Computed values

rhombohedral Pb₂TeS [R3̄m], under -1.5% of biaxial strain in the (0001) plane ({111} on the underlying cubic axes); PBE; a: 4.371 Å; unit-cell edge length c: 22.13 Å
ScBiSb2Te6, sheet; HSE06 (remark: doubtful); E_vac − E_CBM: 4.39 eV
orthorhombic Pt₃Sc₂Si₂ [Pbam], (010) surface, 4.4 Å film; PBE; density of electronic states g(E) within roughly 0.2 eV on either side of the Fermi level: 0.627 states/eV per atom
tetragonal Al₂Ga₂PSb₃ [P4̄m2], neutral hydrogen interstitial (Hᵢ), 32-atom cell; PBEsol; maximum host-atom displacement: 0.677 Å
MgZnSe2 [P3m1], (11-20) surface, 10.2 Å film; LDA; ionization potential: 6.19 eV
monoclinic TiSnPb₂O₆ [Pm]; PBE; a: 3.875 Å; lattice constant b: 7.747 Å; unit-cell edge length c: 4.959 Å
cubic rubidium selenide; r2SCAN; average volume per atom: 43.5 Å³ per atom [experiment: volume 42.97 Å³/atom (diffraction)]
trigonal V₂CaAs₂ [P3̄m1], (112̄0) surface, 5.9 Å film; PBE; surface formation energy: 1.02 J/m^2
rhombohedral IrRuSi₄ [R3̄m], (112̄0) surface, 8.0 Å film; PET-OMat-S (machine-learned potential); surface formation energy: 1.27 J/m^2
NaBiO2 [C2/c], (001) surface, 4.8 Å film; PBEsol (remark: doubtful: it includes the strain energy of another functional's geometry); surface formation energy: 0.36 J/m^2
tetragonal AlLiSi [P4/nmm], neutral lithium antisite on the aluminum site (Li_Al), 24-atom cell, from the pure elements; r2SCAN (remark: doubtful); formation energy E_f: 0.03 eV
orthorhombic ZnHg₂CdS₂Se₂ [Pmm2]; PBEsol; computed energy gap: 0.00 eV